chalcopyrite CuGaTe2 (space group I-42d) was studied in DFT (r2SCAN), where its bulk modulus equals 55 GPa. In experiments on CuGaTe2 (I-42d), the bulk modulus is 51.5 GPa (from speeds of sound).
Within DFT (r2SCAN), La6Fe9Al4As (space group I4/mcm) is found to have a bulk modulus of 63 GPa.